DFT results

[PBEsol] Al1 N4 Ti3 [P3m1], (11-20) surface, 6.4 Å slab: surface energy = 1.8 J/m2
[optB88-vdW] As3 Ga1 In3 P1 [Pmm2]: volume = 28 Å³/atom
[HSE06] GeC7 [P-43m]: computed band gap = 3.4 eV
[HSE06] trigonal lithium metaniobate, (11-20) surface, 7.7 Å slab: ionization energy = 8.2 eV
[PBE] BaCd3O4 [Pm-3m] (remark: doubtful): density of states within about 0.4 eV of the Fermi level = 0.117 states/eV per atom
[HSE06@PBE] Cd1 Mg1 Se2 [R-3m], (11-20) surface, 7.9 Å slab: electron affinity = 4.2 eV
[rSCAN] TeS2 (tellurium disulfide) [C2] (remark: doubtful: it includes the strain energy of another functional's geometry): formation energy = 0.1 eV/atom
[TPSS] Au5 Sb1 [R32], substitutional cadmium on the antimony site (Cd_Sb), substitution level 1/4 (remark: doubtful: it includes the strain energy of another functional's geometry): substitution energy = -0.9 eV
[MACE-MPA-0 (machine-learned potential)] C6 Mo3 Nb1 Ta1 Zr1 [Pm]: formation energy = -0.3 eV/atom
[HSE06@PBE] chalcopyrite zinc tin diphosphide, (110) surface, 7.9 Å slab: computed band gap = 1.3 eV; vs experiment: bulk ZnSnP2 (I-42d): band gap = 1.69 eV (295 K, band-to-band photoluminescence)
[RPBE+D3(BJ)] InP (indium monophosphide), (110) surface, 12.6 Å slab (remark: doubtful: it includes the strain energy of another functional's geometry): surface energy = 1.0 J/m2; vs experiment: surface energy = 0.86 J/m² ((110) face, fracture surface energy)
[PBE] Nb1 Si4 Ti1 [F222]: volume = 14 Å³/atom
[r²SCAN] HfTiSi2 [Pmc21], (010) surface, 15.4 Å film: work function = 4.0 eV
[PBEsol] WSi2 (tungsten silicide), (110)-oriented film, roughly 9 Å in thickness, outermost W sites occupied by Nb: density of states within about 0.2 eV of the Fermi level = 0.588 states/eV per atom
[PBE] CrSi2 (chromium disilicide) [I4/mmm], (110) surface, 8.7 Å slab (remark: doubtful): work function = 4.3 eV; vs experiment: CrSi2 (P6222): work function = 3.78 eV
[PBEsol] N1 Ru1 Ta1 [P4/nmm], (100) surface, 6.0 Å slab: density of states within about 0.2 eV of the Fermi level = 0.773 states/eV per atom